Simulation summary

## gaseous SiFClBr, name: bromochlorofluorosilyl radical
PBE0-D3(BJ)//ωB97X-D3(BJ) results
remark: not checked against measurements
vertical ionisation energy (VIE): 9.38 eV
vertical electron affinity: 1.82 eV
adiabatic electron affinity: 2.77 eV
E(neutral) − E(anion) at the anion's equilibrium geometry: 3.57 eV

## the reaction Ta(NH)Cl2* → TaNCl2* + H* on N-terminated ε-TaN(10-11)
optB88-vdW//rev-vdW-DF2 results
remark: the same calculation in rev-vdW-DF2 missed its lab check; the barrier may be far too high, as the path may not begin at the reactant's lowest pose
activation energy from the adsorbed reactant: 1.13 eV

## amorphous InGaZnO4 of low density (5.53 g/cm³), O atom (bonded to 1 In and 2 Ga; to 2 Ga and 1 Zn without the defect; 3.45 Å from the defect) at interstitial H (charge -1; as a hydroxyl; nearest metals Ga at 2.2 Å, Zn at 2.4 Å, In at 2.7 Å, Ga at 2.8 Å and Zn at 2.9 Å)
DFT-r2SCAN results
remark: such values missed their lab check; a learned potential made the glass; metals trap two of the electrons, and in HSE06 such forms are almost never as stable as charge +1; includes a lasting rearrangement of the glass; the sign means little, as η is near 1
¹⁷O quadrupole coupling constant (C_Q): 5.25 MHz
quadrupolar asymmetry parameter ηQ: 0.99

## C54 TiSi2(001) under a thin melt-quenched Si3N4 layer, layer of 49 atoms per nm², mean of 2 samples, 157 Å² surface cell, with a the shortest axis and c the longest
PBEsol + Boltzmann transport results
remark: the same calculation in r2SCAN missed its lab check on pure metals; a learned potential made the layer; the bare face reconstructs in this cell
1 − p, with p the Fuchs specularity parameter (0 for specular reflection): 0.805
one surface's contribution to (ρ − ρ0)d in a thick film, averaged over all current directions: 13.27 μΩ cm nm
resistivity size-effect coefficient per surface, Δρ × t, thick-film limit, transport along [100]: 14.81 μΩ cm nm
resistivity size-effect coefficient per surface, Δρ × t, thick-film limit, transport along [010]: 11.73 μΩ cm nm

## bare Co(0001), surface Co atom (bonded to 9 Co, and to C of the adsorbate; 0.2 Å above the adsorbate-free surface's top heavy atom; one of 2 alike) beside intact adsorbed Mo(CO)6, coverage 1.19 per nm²
r²SCAN ΔSCF on r²SCAN+rVV10 geometries results
remark: its lab check passed, but had no case like this; at best metastable, as a reacted form is lower; about the mean of a spin-split line
EB(Co 2p3/2) − EB(substrate Co 2p3/2): -0.09 eV
initial-state component of the Co 2p3/2 binding energy shift with respect to the substrate line: -0.16 eV
core-hole screening contribution to the Co 2p3/2 BE shift relative to the substrate signal: 0.07 eV

## o-Hf0.5Zr0.5O2(100) on a-SiO2, Zr atom (bonded to 6 O at 2.01 to 2.29 Å; 2.2 Å from the defect's centre; 3.7 Å into the orthorhombic Hf0.5Zr0.5O2 from the interface) at an O vacancy (charge +1; spin moment 1 μB; 3.0 Å into the orthorhombic Hf0.5Zr0.5O2 from the interface) in a stack
DFT-HSE06 results
remark: one small model of the interface; the alloy is an ordered stand-in
ground-state Zr partial charge from intrinsic atomic orbitals: 1.40 e

## Zr3Cu4Si2 (P-62m), r2SCAN structure
LAK results
ρ₀λ product along a (constant mean free path approximation): 31.6 ×10⁻¹⁶ Ω m²
ρλ along the c axis at constant λ: 28.1 ×10⁻¹⁶ Ω m²
resistivity × mean free path (constant MFP, based on direction-averaged conductivity): 30.4 ×10⁻¹⁶ Ω m²

## gaseous InFBr2, name: dibromofluoroindium
ωB97X-D3(BJ) results
r(In-F): 1.932 Å
distance from the indium centre to a ligand bromine atom: 2.408 Å
angle subtended at In by two Br atoms: 126 °
θ_Br-In-F: 117 °

## Ru adatom on a pseudomorphic monolayer of Al on Ru(0001)
transition-state theory on RPBE with r²SCAN+rVV10's prefactor results
remark: not checked against measurements; the added element's arrangement is assumed
site-to-site jump frequency per path along the easiest direction at 25 °C: 7.5e+06 s⁻¹
site-to-site jump frequency per path along the easiest direction at 100 °C: 1e+08 s⁻¹
site-to-site jump frequency per path along the easiest direction at 250 °C: 1.9e+09 s⁻¹
site-to-site jump frequency per path along the easiest direction at 400 °C: 1e+10 s⁻¹

## alpha-Si3N4, silver atom occupying a silicon lattice site (AgSi), at the 6c position, 4 × N at ⟨d⟩ = 1.74 Å
DFT-HSE06 results
minimum Ag–N interatomic distance in charge state -2: 2.04 Å
displacement of Ag from the lattice site in charge state -2: 0.22 Å
minimum Ag–N interatomic distance in charge state -3: 2.07 Å
displacement of Ag from the lattice site in charge state -3: 0.68 Å

## Si-N acid hydrolysis of Si(NHSiH3)(OSiH3)(OH)-NHSiH3 (SiON cluster model) by H3O⁺(aq), 3 added explicit waters, c(etchant) = 1 mol/L, along the associative path
r²SCAN-D4/SMD//B3LYP-D4 results
remark: this method missed its lab check; in ωB97M-V/SMD it lies below a neighboring minimum, so is no barrier from that side
Gibbs free energy of the second transition state (H transfer) relative to the separated reactants at 25 °C: 32.3 kJ mol⁻¹
G(TS3, H transfer) − G(isolated reactants) at 25 °C: 38.8 kJ mol⁻¹

## W substituted at the Ti position in non-crystalline Ti35Al15N50, averaged over sites
RPBE on r²SCAN geometries results
remark: not checked against measurements; a learned potential made the glass; sites were chosen for an easy hop of the host's atom
migration energy for exchange with a neighbouring Ti vacancy: 0.69 eV

## bare (110) face of tungsten, MoCl5 adsorbed on a full inhibitor layer of trimethylamine (bound by NMe3 → C3H8N* + ½ H2; 3.4 per nm²), less one molecule per cell,, cell footprint 1.48 nm²
transition-state theory on optB88-vdW//r²SCAN+rVV10 results
remark: not checked against measurements; with estimated vibrations
activation energy for molecular desorption from the Arrhenius equation at 400 °C: 4.04 eV
log10 of the first-order rate constant for molecular desorption in s⁻¹ at 250 °C: -20.3
log10 of the first-order rate constant for molecular desorption in s⁻¹ at 400 °C: -11.6
log10 of the first-order rate constant for molecular desorption in s⁻¹ at 550 °C: -6.1

## Ni5P4 (P63mc, No. 186)
rev-vdW-DF2 results
volume: 12.1 A^3/atom
experiment: volume 12.20 Å³/atom (293 K, diffraction)

## interstitial H in amorphous Ga-Zn oxide (Ga:Zn = 5:1), mean over sites
DFT-r2SCAN results
remark: a learned potential made the glass; probably too shallow; leaves out levels buried in the valence band, so may be too shallow
occupied Kohn-Sham level of H relative to the CBM, charge state -1: -1.77 eV

## exchange reaction Rh(CH2CHCH2)3(g) + Al(CH3)2Cl(g) → Rh(CH2CHCH2)2Cl(g) + Al(CH2CHCH2)(CH3)2(g)
transition-state theory with Eckart tunneling on ωB97M-V//ωB97X-D3(BJ) results
remark: not checked against measurements; in ωB97M-V at 300 °C it's limited by the products' separation, so only an upper bound
log10 per-collision reaction probability (HPL, 100 °C): -14.9
log10 per-collision reaction probability (HPL, 200 °C): -11.5
log10 per-collision reaction probability (HPL, 300 °C): -9.3
log10 per-collision reaction probability (HPL, 400 °C): -8.4

## gaseous Fe(CO)(NO)2, name: carbonyldinitrosyliron
B2GP-PLYP-D3(BJ)//ωB97X-D3(BJ) results
remark: not checked against measurements
vertical ionisation energy (VIE): 7.75 eV
adiabatic IP: 7.56 eV
vertical electron affinity: 0.70 eV
adiabatic electron affinity: 1.24 eV
E(neutral) − E(anion) at the anion's equilibrium geometry: 1.29 eV

## monoclinic ZrO2, O vacancy, four-coordinate oxygen site, q = +2, without phonon-carrier scattering, defect density 1 × 10²⁰ cm⁻³, orientational average
HSE06 (partly with r²SCAN force constants) + T-matrix and Boltzmann transport results
remark: the same calculation in r2SCAN missed its lab check on dopants that give free carriers; the defect's scattering is probably a little low; the host's anharmonic force constants fit less well than usual; a lower structure may have been missed; this charge state may not be the stable one
κph at 300 K for a 20 nm phonon-boundary scattering length: 4.44 W/(m K)
κph at 300 K for a 100 nm phonon-boundary scattering length: 6.41 W/(m K)
κph at 300 K for a 1000 nm phonon-boundary scattering length: 8.56 W/(m K)

## the gas-phase oxidative addition Rh(acac) + SiH2Cl2 → Rh(SiH2Cl)(acac)Cl, acac: acetylacetonate
PBE0-D3(BJ)//ωB97X-D3(BJ) results
remark: the same calculation in ωB97M-V missed its lab check on activation energies; a ground state's spin is unsure
singlet TS enthalpy at 298 K with respect to the isolated reactants (step 2 of 2): -153.3 kJ mol⁻¹

## HF2⁻ attack on Si(SiH3)3-H (a cluster representing silicon) with Si–H cleavage in water, 3 added explicit waters, c(etchant) = 1 mol/L, along the associative path
DLPNO-CCSD(T)/CBS//B3LYP-D4 plus ωB97M-V/SMD solvation results
remark: this method missed its lab check
Gibbs free energy of activation ΔG‡ at 25 °C for the greatest climb from the reactants or any previously reached minimum: 95.5 kJ mol⁻¹
log₁₀(k_TST/s⁻¹) per bond (25 °C, [etchant] = 1 M): -3.9

## La-doped wurtzite Al0.75Sc0.25N with La on 8.33% of cation sites, (0001) film, εxx = εyy = -1%, single SQS cell (Al32Sc12La4N48)
DFT-PBEsol results
remark: not checked against measurements
lattice parameter a: 3.264 Å
cell length c: 5.130 Å

## zincblende GaSb, silicon atom occupying an antimony lattice site (SiSb), best-case growth conditions for incorporation, μ_Si = 0 eV and μ_Sb = -0.42 eV with the elemental standard states as zero
r²SCAN+rVV10 with HSE06 band edges results
remark: an unsure finite-size correction; not checked against measurements
E_form at the VBM (q = -1): 0.54 eV
formation energy with the Fermi level at midgap: 0.10 eV

## gas-phase DEA reaction e⁻ + VBr → V⁻ + Br
ωB97M-V//ωB97X-D3(BJ) results
remark: not checked against measurements; includes a large, rough spin-orbit shift
minimum energy thermochemically required for the reaction at 0 K: 3.14 eV

## 4H-SiC(0001) surface with one OH bonded to each topmost Si atom, F atom (bonded to B; accepting an H bond from O; one of 2 alike) of intact adsorbed BF3, surface coverage 1.02 nm⁻²
PBEsol ΔSCF on r²SCAN+rVV10 geometries results
remark: its lab check passed, but had no case like this; an idealized termination
F 1s binding energy (referenced to the vacuum level of the adsorbate-free surface, calibrated to one measured line): 691.13 eV

## α-SnO, oxygen monovacancy (VO), charge 0, atom: O with 4 Sn at 2.22 to 2.24 Å, 2.7 Å from the defect
r²SCAN ΔSCF results
remark: such values missed their lab check
O 1s core-electron binding energy shift (ΔCEBE) relative to the pristine lattice: -0.05 eV
O 1s initial-state CLS vs. defect-free bulk: 0.11 eV
final-state contribution to the O 1s core-level shift relative to the perfect crystal: -0.16 eV

## gas-phase EI fragmentation pathway SiHCl2I + e⁻ → SiHClI + Cl⁺ + 2e⁻
PBE0-D3(BJ)//ωB97X-D3(BJ) results
remark: not checked against measurements
minimum energy thermochemically required for the reaction at 0 K: 17.46 eV

## gaseous [SrI2]2
PBE0-D3(BJ) results
shortest Sr-I bond length (center to ligand): 2.985 Å
longest center-to-ligand Sr-I distance: 3.303 Å
IAO charge on the central Sr: 1.66 e
net atomic charge of the central strontium atom by Bader partitioning: 1.55 e
distance between the two central atoms: 3.819 Å

## amorphous In-Zn-O with In:Zn = 1:1, O atom (bonded to 3 In and 1 Zn; 2.59 Å from the defect) at an O vacancy holding two H (charge +2; as one H on metal and a hydroxyl; the missing O was bonded to 2 In and 1 Zn; nearest metals Zn at 1.9 Å, In at 2.0 Å, In at 2.3 Å, In at 3.2 Å and In at 3.4 Å)
LAK on r²SCAN geometries results
remark: such values missed their lab check; a learned potential made the glass
¹⁷O quadrupole coupling constant (C_Q): -2.23 MHz

## amorphous indium gallium zinc oxide with an atomic ratio of In:Ga:Zn = 2:2:1, hydroxyl's O at interstitial H (charge +1)
r²SCAN with a full core hole results
remark: such values missed their lab check; a learned potential made the glass; some sites include a lasting rearrangement of the glass
average oxygen K-edge X-ray absorption threshold of 16 sites, taken where the cross section reaches 0.25 Mb with 1 eV broadening and calibration against the measured peak of ZnO: 533.56 eV
lowest O K-edge XAS onset energy among 16 sites (at a cross section of 0.25 Mb, broadened by 1 eV, aligned to the experimental ZnO peak): 532.72 eV
O K-edge XAS leading-edge position at a cross section of 0.25 Mb, maximum over 16 absorbing sites, with 1 eV broadening and energies calibrated to the measured ZnO peak: 534.24 eV
1σ scatter of the O K-edge XAS onset over 16 sites: 0.40 eV
photon energy at which the O K-edge cross-section first reaches 0.25 Mb, averaged over the 3 sites bonded to 1 Ga and 1 Zn (1 eV broadening, calibrated to the measured ZnO peak): 533.76 eV
photon energy at which the O K-edge cross-section first reaches 0.25 Mb, averaged over the 3 sites bonded to 1 In and 1 Ga (1 eV broadening, calibrated to the measured ZnO peak): 533.53 eV

## gas-phase reaction HfCl3(hmds) → HfCl3 + hmds, hmds: bis(trimethylsilyl)amido
a collision-limit estimate on PBE0-D3(BJ) results
remark: not checked against measurements
upper limit of log10 k∞ (k∞ in s⁻¹) at 200 °C: -30.8
upper limit of log10 k∞ (k∞ in s⁻¹) at 300 °C: -21.8
upper limit of log10 k∞ (k∞ in s⁻¹) at 400 °C: -15.5

## gaseous PCl2(OSiMe3), name: dichloro(trimethylsiloxy)phosphine
ωB97M-V without VV10//ωB97X-D3(BJ) results
remark: not checked against measurements
rotationally averaged electronic polarisability in the static limit: 17.4 Å3

## Al3Ti (I4/mmm, No. 139), Al3Ti-type structure
DFT-r2SCAN results
remark: not checked against measurements
bulk ballistic conductance per unit area along [1-10] at 300 K: 0.494 ×10¹⁵ S/m²